Calculations on C54 titanium digermanide (Fddd) with DFT-HSE06 yield an average volume per atom of 16 Å3/atom. Measurements on it find a volume of 15.97 Å³/atom (diffraction).
With SOGGA11, we obtain for C2PSTi4 (P-6m2) a DOS within ~0.2 eV of EF of 0.464 states/eV per atom.
Calculations on strontium monosulfide (SrS) (P63/mmc) with DFT-PBEsol yield a lowest optical-branch frequency at the BZ center (negative for an imaginary mode) of 78.83 cm^-1, a Tr(κL)/3 at 300 K of 7.346 W/mK, a lattice contribution to the thermal conductivity normal to the c axis at 300 K of 7.400 W/mK, a phonon thermal conductivity along the c-axis at 300 K of 7.238 W/mK and an isotopically pure lattice thermal conductivity κ_pure at 300 K, averaged over x, y and z of 7.387 W/mK.
Calculations on Pb4SSe2Te (Cm) with DFT (LDA) (remark: doubtful: the gap is so narrow that the bands may be inverted) yield an average electron effective mass of 0.11 mₑ.
With r2SCAN+D3(BJ), we obtain for Nb2VZr (Imm2) a net magnetization of 0.6 μB/atom.
Calculations on S2Sb2Se (R-3m) with r2SCAN+rVV10 yield an average volume per atom of 25 Å3/atom.
With DFT-r2SCAN, we obtain for MgAuCuSn (F-43m) an average volume per atom of 18 Å3/atom.
Calculations on tricopper nitride (Cu3N) (Pm-3m) (+3% strain applied along the [111] axis) with AM05 (remark: without LO-TO splitting) yield a maximum zone-center phonon frequency (no LO-TO splitting) of 675 cm^-1. Measurements on Cu3N (cubic anti-ReO3, Pm-3m) find a highest zone-centre phonon of 629.1 cm⁻¹ (film, FTIR reflectivity and transmissivity).
With SevenNet-l3i5 (machine-learned potential), we obtain for Ti4CN3 (Amm2) a shear modulus (VRH average) of 123.2 GPa, a modulus of elasticity (Hill average) of 318.2 GPa, a ν (Hill average) of 0.292, a longitudinal wave velocity of the polycrystalline aggregate of 9.175 km/s, a polycrystalline shear wave velocity of 4.973 km/s and a Debye temperature derived from elastic moduli of 761.0 K.
Calculations on AlGa4MgNi6 (I4/mmm) with vdW-DF2 yield a DOS within ~0.4 eV of EF of 0.494 states/eV per atom.
Calculations on Be5STe4 (R3m) (-1% biaxial strain in the (10-10) plane) with DFT-r2SCAN yield an average volume per atom of 21 Å3/atom.
With PET-OMat-S (machine-learned potential), we obtain for TaW3Mo4 (Pmmm) (on the lattice of TaNb3Mo4) a lowest optical-branch frequency at the BZ center (negative for an imaginary mode) of 91.84 cm^-1.